Simulation summary

[DD-RSH-CAM] Al2TeSe4 (space group C2/m), fixed Ga2TeSe4 cell: calculated smallest direct gap = 2.582 eV
[r²SCAN] lanthanum lutetium phosphide LaLuP2 (space group R-3m), 50% unlike-species pairs, P2/m ordering: a = 4.099 Å, unit-cell edge length c = 20.09 Å, crystal density = 6.400 g cm⁻³, average nearest-neighbor distance = 2.863 Å
[r²SCAN] Li2MgCl4 (space group Cmmm), on the lattice of Li2MgBr4 (remark: doubtful): hole effective mass (harmonic mean over directions) = 2.770 m_e
[HSE] La3TiSb5 (space group P63/mcm) (remark: doubtful: it includes the strain energy of another functional's geometry): formation enthalpy = -1.2 eV/atom
[GLLB-SC] sodium iron aluminum hydride NaFeAlH6 (space group P312): me* = 1.14 m_e
[DD-r2SCANH] Cd3GeS3Te (space group Amm2), -4.5% biaxial strain in the (001) plane: calculated smallest direct gap = 2.194 eV
[GGA-PBEsol] Ag-Ga-Sn compound AgGa6Sn (space group Cmmm), ordered variant in Cmmm: crystal density = 7.144 g cm⁻³, average nearest-neighbor distance = 2.863 Å, a = 6.048 Å, b = 18.40 Å, unit-cell edge length c = 8.083 Å
[r²SCAN] Y-Co-Pt compound Y2CoPt (space group P4/mmm), fixed Y2CoNi cell: elastic stiffness c12 = 80.85 GPa, elastic stiffness c13 = 77.52 GPa, elastic stiffness c33 = 194.5 GPa, elastic stiffness c44 = 52.56 GPa, maximum local spin moment = 1.410 μ_B, Voigt-Reuss-Hill Poisson ratio ν_VRH = 0.296
[GGA-PBEsol] distrontium iridium tetroxide (Sr2IrO4) (space group P4/mmm): V/N = 16 Å^3/atom; vs measured: Sr2IrO4 (I41/acd): volume 13.89 Å³/atom (diffraction)
[HSE] lithium calcium silver chloride LiCa2AgCl6 (space group R3), external pressure of 1.5 GPa: a = 6.722 Å, unit-cell edge length c = 18.33 Å, crystal density = 2.831 g cm⁻³, average nearest-neighbor distance = 2.595 Å, smallest first-neighbour distance of silver = 2.640 Å, maximum distance from Ag to its first-shell neighbors = 2.913 Å
[HSE06+D3] Sn3HfSSe7 (space group P3m1): calculated smallest direct gap = 1.754 eV
[rVV10] C6H4ClNO2 (space group P-1), external pressure of 4.5 GPa: me* = 1.09 m_e
[DFT-LDA] elemental chlorine (Cl) (space group Cmce) (remark: doubtful: it includes the strain energy of another functional's geometry): total-energy difference E − E_I-43m = -123.1 meV atom⁻¹
[r²SCAN] RbNa2Bi (space group Pmmn): calculated electronic band gap = 0.3 eV
[HSE06+D3(BJ)] W3TaS5Te3 (space group Pm): calculated electronic band gap = 0.0 eV
[r²SCAN] Sr-Au-Pb compound Sr2Au6Pb (space group Fm-3m): formation enthalpy = -0.5 eV/atom
[BLYP] calcium rhodium cobalt phosphide CaRhCoP2 (space group I-4m2), under biaxial strain of +1.5% in the (100) plane: calculated electronic band gap = 0.0 eV
[HSE] BaPdO3 (space group P63mc), on the lattice of CaPdO3: average nearest-neighbor distance = 2.133 Å, average Ba-site bond length (3 nearest neighbors) = 2.769 Å
[GGA-PBEsol] Er-Zr-Co compound ErZrCo2 (space group Amm2): net magnetic moment μ = 0.7 μB per atom
[BLYP+D3(BJ)] potassium sodium phosphide K2NaP (space group P63/mmc): V/N = 28 Å^3/atom
[r²SCAN] strontium rhodium manganese nitride Sr2RhMnN (space group P4/mmm): B0 = 62 GPa
[HISS] Sr2BiI (space group R-3m), P2/m order with 50% unlike pairs (remark: doubtful: it includes the strain energy of another functional's geometry): energy relative to the ordered R-3m structure = -0.005 meV atom⁻¹
[MACE-MPA-0 (machine-learned potential)] Co-Ir-Ni compound Co3IrNi4 (space group P4/mmm) (remark: without LO-TO splitting): maximum zone-center phonon frequency (no LO-TO splitting) = 240 cm^-1
[r²SCAN] Ru-Pt-Al compound RuPtAl2 (space group Pmmm), 33% unlike-species pairs, P4/mmm ordering: crystal density = 10.63 g cm⁻³, average nearest-neighbor distance = 2.585 Å
[DFT-LDA] sodium manganese tin telluride Na2MnSnTe4 (space group P-4): net magnetic moment μ = 0.0 μB per atom
[r2SCAN+SOC] Mg-Ir-Sn compound MgIr2Sn2 (space group P4/nmm) (remark: doubtful): N(E) within ~0.2 eV of EF = 0.304 states/eV per atom
[r²SCAN] B2 NiMn (space group Pm-3m), -0.5% biaxial strain in the (001) plane: net magnetic moment μ = 2.4 μB per atom
[HSE] In2BNP2 (space group Cm): calculated smallest direct gap = 0.662 eV
[GGA-PBEsol] magnesium iridium aluminum silicide Mg4Ir8Al3Si (space group Pm-3m): B0 = 212 GPa
[MACE-MPA-0 (machine-learned potential)] TaYN2O (space group C2/m): V/N = 13 Å^3/atom
[HSE] W2Nb2CN2 (space group C2), ordered variant in C2: N(E) within ~0.4 eV of EF = 0.258 states/eV per atom
[OFR2] lutetium monotelluride (LuTe) (space group P-6m2), fixed HfTe cell: N(E) within ~0.2 eV of EF = 0.913 states/eV per atom, mean Fermi speed = 3.926 10⁵ m/s